{"formula": "cubic ordered Al₀.₇₅In₀.₂₅P", "sg": "P-43m, cubic", "xc": "GW (G₀W₀@PBE)", "calculated minimum direct band gap [eV]": 2.295}
{"formula": "tetragonal AlBa₂NbO₆", "sg": "P4/mmm, tetragonal", "case": "at the lattice parameters of Pb₂AlNbO₆", "xc": "PBE", "calculated minimum direct band gap [eV]": 0.747}
{"formula": "4H-SZn", "xc": "revTPSS", "calculated minimum direct band gap [eV]": 2.319, "experiment": "band gap = 3.85 eV (4H)"}
{"formula": "orthorhombic ordered Sn₀.₅Si₀.₅O₂", "sg": "Cmmm, orthorhombic", "case": "(010) biaxial strain, ε = +1.5%", "xc": "PBE0@PBE", "calculated minimum direct band gap [eV]": 4.354}
{"formula": "rutile SnO2", "sg": "P42/mnm", "case": "-2% uniaxial strain along [001]", "xc": "HSE06@PBE", "calculated minimum direct band gap [eV]": 2.864, "experiment": "unstrained SnO2 (P42/mnm): band gap = 3.6 eV (300 K, optical)"}
{"formula": "tetragonal ordered Na₀.₈Li₀.₂Br", "sg": "I4/mmm, tetragonal", "case": "uniaxially strained by -1% along [001]", "xc": "r2SCAN", "calculated minimum direct band gap [eV]": 5.024}
{"formula": "trigonal Bi₄GeTe₇", "sg": "P-3m1, trigonal", "xc": "PBE0", "calculated minimum direct band gap [eV]": 1.295, "experiment": "band gap = 0.17 eV (layered, alternating Bi2Te3 quintuple and GeBi2Te4 septuple layers, PbBi4Te7 type, single crystal, 23 K, ARPES)"}
{"formula": "Ag2ZnGeS4", "sg": "I-4", "xc": "LDA", "calculated minimum direct band gap [eV]": 0.793, "experiment": "Ag2ZnGeS4 (tetragonal, I-42m): band gap = 2.5 eV"}
{"formula": "K2Pb2PSb", "sg": "P3m1", "xc": "GW (G₀W₀@PBE)", "remark": "doubtful: the step to a band edge, which was taken from another method's bands, may not hold here", "calculated minimum direct band gap [eV]": 0.347}
{"formula": "ThCN", "sg": "C2/m", "xc": "PBEsol", "calculated minimum direct band gap [eV]": 1.950}
{"formula": "orthorhombic Ba₃HfO₉Ti₂", "sg": "Amm2, orthorhombic", "xc": "PBEsol", "calculated minimum direct band gap [eV]": 2.841}
{"formula": "tetragonal AsMgNa", "sg": "P4/nmm, tetragonal", "case": "uniaxially strained by -0.5% along [100]", "xc": "LDA", "calculated minimum direct band gap [eV]": 0.989}
{"formula": "hexagonal ordered InSe₀.₅S₀.₅", "sg": "P-6m2, hexagonal", "xc": "HSE06@PBE", "calculated minimum direct band gap [eV]": 1.089}
{"formula": "HfO2", "sg": "P42/nmc", "case": "+1.5% biaxial strain in the (001) plane", "xc": "PBEsol", "calculated minimum direct band gap [eV]": 4.378, "experiment": "unstrained HfO2 (phase not stated): smallest direct gap = 5.9 eV"}
{"formula": "orthorhombic Ge₂N₂O", "sg": "Cmc2₁, orthorhombic", "xc": "HSEsol", "calculated minimum direct band gap [eV]": 4.480}
{"formula": "hexagonal TeZn", "sg": "P6₃mc, hexagonal", "xc": "GW (G₀W₀@PBE)", "calculated minimum direct band gap [eV]": 2.284, "experiment": "TeZn (P63mc): band gap = 2.3 eV (nanostructure, micro-photoluminescence of single nanowires at room temperature)"}
{"formula": "orthorhombic O₃PbTi", "sg": "Amm2, orthorhombic", "case": "(001) biaxial strain, ε = -1%", "xc": "GLLB-SC", "calculated minimum direct band gap [eV]": 4.060}
{"formula": "B1 ClLi", "case": "(001) plane strained biaxially by +2%, remaining dimensions unchanged", "xc": "GW (G₀W₀@PBE)", "calculated minimum direct band gap [eV]": 8.882, "experiment": "unstrained ClLi (Fm-3m): band gap = 9.4 eV"}
{"formula": "AlGa₂In₃Se₆", "case": "2D sheet, both in-plane lattice constants changed by +1.2%", "xc": "PBEsol", "calculated minimum direct band gap [eV]": 1.643}
{"formula": "antifluorite GeMg₂", "xc": "LDA", "calculated minimum direct band gap [eV]": 0.874, "experiment": "smallest direct gap = 1.6 eV (fluorite, Γ15 to Γ1 transition, from optical spectra)"}
{"formula": "monoclinic O₆ThTi₂", "sg": "C2/c, monoclinic", "case": "uniaxially strained by +0.5% along [010]", "xc": "r2SCAN", "calculated minimum direct band gap [eV]": 3.799}
{"formula": "Na6SbBi", "sg": "P-6m2", "case": "on the lattice of Na6AsBi", "xc": "PW91", "calculated minimum direct band gap [eV]": 0.146}
{"formula": "tetragonal Cd₂MgO₄Sn", "sg": "P4mm, tetragonal", "case": "at 2.5 GPa", "xc": "WC", "calculated minimum direct band gap [eV]": 0.932}
{"formula": "cubic KNbO₃", "sg": "Pm-3m, cubic", "xc": "HSE06@PBE", "calculated minimum direct band gap [eV]": 3.997}